Ta₂Se (100) in P4/nmm, 5.0 Å slab by GGA-PBEsol -> vacuum work function 3.90 eV
NbC (110) in F-43m, 10.3 Å slab by GGA-PBE -> vacuum work function 3.85 eV; vs experimental value: NbC (Fm-3m): work function 4.1 eV
La₃Mg (111) in Pm-3m, 11.6 Å slab by GGA-PBEsol -> vacuum work function 3.20 eV
RuCoNiCu (100) in I-4m2, 7.1 Å slab by GGA-PBEsol -> vacuum work function 5.08 eV
AuIn (110) in P4/mmm, 7.8 Å slab by revPBE+D3(BJ) -> vacuum work function 4.16 eV
Ni₂Cu₅ (100) in C2/m, 12.4 Å slab by r²SCAN -> vacuum work function 4.56 eV
MnP-type NiSi (001) in Pnma, 8.2 Å slab by LDA -> vacuum work function 4.64 eV; vs experimental value: NiSi (Pnma): work function 4.82 eV
delta′-Ti₂N (001), 8.9 Å slab by GGA-PBE -> vacuum work function 3.56 eV